Calculated properties

crystal  space group  case  functional  remark  result  expt.
Pb3SeTe2  P-6m2  -  HSE03  -  calculated bandgap energy 0.77 eV  -
ZrMoN2  P-3m1, trigonal  -  DFT (PBEsol)  -  average DOS within approximately ±0.2 eV of the Fermi level 0.300 states/eV per atom; average band velocity magnitude at E_F 3.694 10⁵ m/s  -
CdZnV2O7  Ima2  -  PBE+U  -  net magnetic moment μ 0.00 μB per atom  -
Bi2RuAlO6  Fm-3m  -  DFT (PBEsol)  -  V/N 11.4 A^3/atom  -
SiGeP2O  P2_1, monoclinic  (010) in-plane biaxial strain of +1.5%  DFT (r2SCAN)  -  longest Ge–X distance (X = first-shell neighbor) 1.831 Å; out-of-plane strain ε_⊥ for the (010) orientation -0.175 %  -
HfSSe  P3m1, trigonal  (0001) in-plane biaxial strain of -1%  GW (G₀W₀@PBE)  -  calculated bandgap energy 1.08 eV  -
wurtzite gallium nitride  -  biaxially strained by +2.4% in the (10-10) plane, cell otherwise fixed  GW (G₀W₀@PBEsol)  -  calculated bandgap energy 2.31 eV  unstrained GaN (wurtzite, P63mc): band gap 3.4 eV (optical)
CuGaCl4  Cmmm, orthorhombic  -  hybrid DFT (HSE06)  -  calculated minimum direct band gap 1.567 eV  -
LaYMn2O6  P-3m1, trigonal  -  DFT (r2SCAN)  -  largest atomic spin magnetic moment 3.185 Bohr magnetons  -
HfZrSe6  -  sheet, biaxially strained in plane by +1%  LDA+SOC  doubtful  valence band maximum below the vacuum level 5.37 eV  -
Hf2Zr2Si3Ge  Pm  -  SevenNet-l3i5 (machine-learned potential)  -  incompressibility 127 GPa  -
AlBNAs  P-6m2, hexagonal  uniaxially strained by -2% along [11-20]  PET-OMat-S+D3(BJ) (machine-learned potential)  -  V/N 14.7 A^3/atom  -